Compound & Symmetry & Case & Method & Result & measured \\
\hline
AlB2N2P & P3m1 & - & DFT (PBEsol) & heat of formation -0.67 eV per atom & - \\
cubic SrNbO$_3$ & - & - & DFT (PBEsol) & unit cell dimension a 4.019 Å; crystal density 5.845 g cm⁻³; mean NN distance 2.176 Å; minimum nearest-neighbour distance for Nb 2.010 Å & a = 4.02 Å (cubic perovskite) \\
Fe$_2$Co$_3$Ni$_3$ & P$\bar{4}$m2, no. 115 & +1% biaxial strain in the (001) plane & DFT (PBEsol) & magnetization M 1.46 μB/atom & - \\
AlW & Cmmm & on the lattice of TiW & DFT (PBEsol) & mean NN distance 2.712 Å; Al-site bond length averaged over the 8 nearest neighbours 2.729 Å & - \\